DFT results

MgZn3O4 (space group Cm), +2.4% biaxial strain in the (100) plane, other dimensions held by HSE06@PBE -> computed min. direct gap 2.993 eV [measured: MgZn3O4 (alloy, P63mc): band gap 3.83 eV (film, optical absorption)]
tetragonal ordered Hf0.25Zr0.75O2 (space group I-42m, tetragonal) by GGA-PBE -> computed min. direct gap 4.256 eV